DFT results

With WC, we obtain for BaSnHf2O6 (P4/mmm) a computed lowest direct bandgap of 3.138 eV. With PBEsol, we obtain for Nb2O5 (Cmmm) (+2% strain along the [001] axis, no transverse cell relaxation) a computed lowest direct bandgap of 2.061 eV. In experiments on unstrained Nb2O5 (orthorhombic, Pbam), the band gap is 3.5 eV. With PBEsol, we obtain for ordered Hf0.5Ti0.5O2 (I-4m2) (uniaxially strained by +2% along [001]) a computed lowest direct bandgap of 2.538 eV. With HSE06@PBE, we obtain for In2Ga2SSe3 (P3m1) (2 GPa) a computed lowest direct bandgap of 1.303 eV. Calculations on chalcopyrite CuGaSe2 (I-42d) (+0.8% biaxial strain in the (001) plane) with PBEsol (remark: doubtful: the gap is so narrow that the bands may be crossed or inverted) yield a computed lowest direct bandgap of 0.058 eV. In the lab, unstrained CuGaSe2 (chalcopyrite, I-42d) shows a band gap of 1.67 eV. Calculations on ordered Cd0.5Mg0.5Te (P3m1) (+1.6% (0001) biaxial strain) with GLLB-SC yield a computed lowest direct bandgap of 2.231 eV. Calculations on rhombohedral perovskite CsGeI3 with GW (G0W0@PBE) yield a computed lowest direct bandgap of 1.558 eV. In the lab, it shows a band gap of 1.6 eV. With PBE+D3(BJ), we obtain for MoSSe (P3m1) ((0001) plane strained biaxially by +1%, remaining dimensions unchanged) a computed lowest direct bandgap of 0.483 eV. With GFN1-xTB (tight binding), we obtain for ZrMoS4 (P-6m2) ((0001) plane strained biaxially by +3%, remaining dimensions unchanged) (remark: doubtful: it relaxed to a cell whose proportions differ from the given one's by over 8%) a computed lowest direct bandgap of 0.718 eV. Calculations on C40 MoSi2 with HSEsol yield a computed lowest direct bandgap of 1.126 eV. With HSE06@PBE, we obtain for SiC (P3m1) (4.5 GPa) a computed lowest direct bandgap of 3.925 eV. When SiC (cubic, F-43m) at ambient pressure is measured, the smallest direct gap is 6.0 eV (300 K). Calculations on GaS (P-6m2) with HSE06@PBE yield a computed lowest direct bandgap of 2.653 eV. As measured, GaS (P63/mmc) has a smallest direct gap of 3.05 eV. With PBEsol, we obtain for Ga6AsN5 (P31m) ((0001) plane strained biaxially by +2.4%, remaining dimensions unchanged) a computed lowest direct bandgap of 0.779 eV. Calculations on LuGa2AlS6 (R3) with MS2 yield a computed lowest direct bandgap of 1.559 eV. Calculations on HgGeSe2 (Pmn21) with GW (G0W0@PBE) yield a computed lowest direct bandgap of 0.857 eV. With PBEsol, we obtain for CsTe2O6 (R-3m) (+2% (11-20) biaxial strain) a computed lowest direct bandgap of 0.491 eV. As measured, unstrained CsTe2O6 (R-3m) has a band gap of 1.36 eV (powder, diffuse reflectance).